DFT results

crystal; symmetry; system; experimental value; functional; remark; result
Sc2ZrAs2Se2; Pmmm; under biaxial strain of +2% in the (001) plane; -; LDA; -; "lattice constant a 5.387 Å; lattice constant b 5.399 Å; lattice constant c 5.282 Å; density 5.285 g/cm³; mean distance to the nearest neighbour 2.648 Å; shortest distance from Sc to its first shell of neighbours 2.641 Å"
SrPbTi2O6; I4mm; -; -; PBE; -; volume 12.9 Å³ per atom
HfWO4; Pmn21; -; -; WC; -; calculated band gap 0.00 eV
SnCdSSe; -; sheet, on the lattice of SnGeSSe; -; PBEsol; -; calculated band gap 0.00 eV
AlS; I4/mcm; under 2 GPa pressure; -; PBEsol; doubtful; density of states within about 0.2 eV of the Fermi level 0.078 states/eV per atom
FeSi; P63/mmc; starting from the wurtzite structure; FeSi (P213): formation enthalpy = -19 kcal/mol (298 K); MACE-MPA-0 (machine-learned potential); -; formation energy 0.22 eV per atom
alpha′-Ag3In; -; -; -; WC; -; bulk modulus 104 GPa
MnFePtCo; Pmmm; -; -; PBEsol; -; net magnetic moment 0.00 μB per atom
ordered Sr0.5Ca0.5TiO3; P4/mmm; under 7.5 GPa pressure; -; PBE; -; change in volume -3.905 %
3C-SiC; -; under 5 GPa pressure; SiC (F-43m) at ambient pressure: volume = 10.35 Å³/atom (diffraction); Tersoff (force field); -; volume 10.1 Å³ per atom
GaB4As5; Cm; -; -; optB88-vdW; -; calculated band gap 0.87 eV
Mg3Ni3As4; P-43m; -; -; PBEsol; -; lowest optical phonon at the zone centre (negative if imaginary) 73.86 cm⁻¹